First-principles data

Th2YH6 (P-3m1) by DFT (PBEsol) → rigidity modulus 27 GPa, Young's modulus (Y) 73 GPa
La4AsS3 (I4/mmm) by r2SCAN meta-GGA → rigidity modulus 44 GPa, Young's modulus (Y) 111 GPa
Zr3PbCaSrO9 (Pnma) by r2SCAN meta-GGA → rigidity modulus 84 GPa, Young's modulus (Y) 214 GPa
Ti2ScN3 (Immm) by DFT (PBEsol) → rigidity modulus 191 GPa, Young's modulus (Y) 465 GPa
ordered Zr1.75Ti0.25Ni (Imma) by DFT (PBEsol) → rigidity modulus 22 GPa, Young's modulus (Y) 62 GPa
HfGe2N4 (P-3m1) by r2SCAN meta-GGA → rigidity modulus 81 GPa, Young's modulus (Y) 190 GPa
NiGeTe (Pca21) by r2SCAN meta-GGA → rigidity modulus 57 GPa, Young's modulus (Y) 142 GPa
RbIrTaO6 (Imm2) by r2SCAN meta-GGA → rigidity modulus 73 GPa, Young's modulus (Y) 180 GPa
AlCdMgBiTe2 (P63mc) by r2SCAN+rVV10 → rigidity modulus 17 GPa, Young's modulus (Y) 44 GPa
Ag3Mg4NaSb4 (P-43m) by r2SCAN+rVV10 → rigidity modulus 19 GPa, Young's modulus (Y) 52 GPa
InZrSe3 (P-3m1) by r2SCAN+rVV10 → rigidity modulus 20 GPa, Young's modulus (Y) 49 GPa
Sn2Mn3Li3 (P4mm) by r2SCAN meta-GGA → rigidity modulus 27 GPa, Young's modulus (Y) 67 GPa
ThLaSe2 (P4/mmm) by DFT (PBEsol) → rigidity modulus 33 GPa, Young's modulus (Y) 90 GPa
SnTi4C3 (P63/mmc) by DFT (PBEsol) → rigidity modulus 138 GPa, Young's modulus (Y) 334 GPa
RhAlO3 (R-3) by r2SCAN meta-GGA → rigidity modulus 122 GPa, Young's modulus (Y) 315 GPa
TaWC2 (P4/mmm) by r2SCAN meta-GGA → rigidity modulus 214 GPa, Young's modulus (Y) 536 GPa
B2 zirconium cobalt by r2SCAN meta-GGA → rigidity modulus 67 GPa, Young's modulus (Y) 173 GPa [experiment: shear modulus = 49.2 GPa (polycrystal, 296 K, ultrasonic), Young's modulus = 132 GPa (polycrystal, 296 K, ultrasonic)]
Zn2MgO3 (Cmc21) by r2SCAN meta-GGA → rigidity modulus 45 GPa, Young's modulus (Y) 121 GPa
AlNaKRbH2F4 (P42/mmc) by r2SCAN+rVV10 → rigidity modulus 30 GPa, Young's modulus (Y) 74 GPa
sodium cobalt oxide (P63mc) by r2SCAN+U → rigidity modulus 98 GPa, Young's modulus (Y) 243 GPa
Tm11S14 (C2/m) by r2SCAN meta-GGA → rigidity modulus 42 GPa, Young's modulus (Y) 108 GPa
Mo2VLa2TlO12 (C2/c) by DFT (PBEsol) → rigidity modulus 29 GPa, Young's modulus (Y) 78 GPa
Bi3SbTe6 (P21/m) by r2SCAN+rVV10 → rigidity modulus 8 GPa, Young's modulus (Y) 22 GPa
NbVN (P4/nmm) by DFT (PBEsol) → rigidity modulus 158 GPa, Young's modulus (Y) 400 GPa
Pd3CuO4 (P2/m) by r2SCAN+U → rigidity modulus 39 GPa, Young's modulus (Y) 108 GPa
Sn4O7 (P21/c) by r2SCAN meta-GGA → rigidity modulus 49 GPa, Young's modulus (Y) 117 GPa
W2SrO7 (P21/c) by r2SCAN meta-GGA → rigidity modulus 38 GPa, Young's modulus (Y) 97 GPa
lanthanum disilicide (P42/mmc) by r2SCAN meta-GGA → rigidity modulus 37 GPa, Young's modulus (Y) 97 GPa
Nb8Ga7ScBa16O48 (Fm-3m) by r2SCAN meta-GGA → rigidity modulus 93 GPa, Young's modulus (Y) 235 GPa
PtFeSb5As (C2/m) by r2SCAN meta-GGA → rigidity modulus 65 GPa, Young's modulus (Y) 159 GPa
Pd2Cu7Te12 (P-31m) by r2SCAN+rVV10 → rigidity modulus 23 GPa, Young's modulus (Y) 63 GPa
wurtzite-derived magnesium germanium nitride by r2SCAN+rVV10 → rigidity modulus 91 GPa, Young's modulus (Y) 231 GPa